Computed values

TiNbSb (P4/nmm) was studied in PBEsol, where its cell volume per atom equals 18.2 A^3/atom. Within r2SCAN, Bi₅As₄Te (Immm) is found to have a cell volume per atom of 28.4 A^3/atom. Within HSE06, SrZnF4 (Cmcm) is found to have a cell volume per atom of 14.6 A^3/atom. In experiments on SrZnF4 (I41/a), the volume is 14.42 Å³/atom (diffraction). Ca₃YPt₄ (I4/mmm) (+1.5% uniaxial strain along [001]) was studied in HSE06, where its cell volume per atom equals 21.3 A^3/atom.